When CdP2 (I4122) (+1.5% shear strain between [110] and [001]) is calculated with DFT-PBEsol, the CBM effective mass is 0.29 mₑ. When cubic niobium (Nb) (Im-3m, no. 229) is calculated with SevenNet-0 (machine-learned potential), the average volume per atom is 18 Å³ per atom. When it is measured, the volume is 18.07 Å³/atom (diffraction). We ran DFT-PBE on a sheet of MoSSe (on the lattice of ZrSSe) (remark: doubtful) and found that its electronic DOS in a window of about ±0.2 eV centered on the Fermi energy is 0.890 states/eV per atom. We ran DFT-PBE on monoclinic Sn2GeSiO8 (Pm, no. 6) and found that its average volume per atom is 11 Å³ per atom. When Ga8Te3Se3S2 (Cm) (+4.5% uniaxial strain along [010], other dimensions held) is calculated with SevenNet-0+D3(BJ) (machine-learned potential), the strain energy is 9.828 meV atom⁻¹ and the uniaxial stress σ (positive in tension) is 2.558 GPa. We ran DFT-PBE on orthorhombic Hf3GeO8 (Pmm2, no. 25) (at 12 GPa) and found that its CBM effective mass is 0.47 mₑ. When hexagonal Mo3AgS3 (P6_3/m, no. 176) is calculated with GFN1-xTB (tight binding), the elastic tensor component C11 is 2.80 GPa, the elastic tensor component C12 is 129.6 GPa, the elastic tensor component C13 is 56.60 GPa, the elastic tensor component C33 is 191.8 GPa and the elastic tensor component C44 is 6.67 GPa. When tetragonal MnFePt6 (P4/mmm, no. 123) (on the lattice of MnFeNi6) is calculated with DFT-PBE, the mean nearest-neighbour (NN) spacing is 2.512 angstrom and the mean bond length between the Pt site and its 12 nearest neighbours is 2.516 angstrom.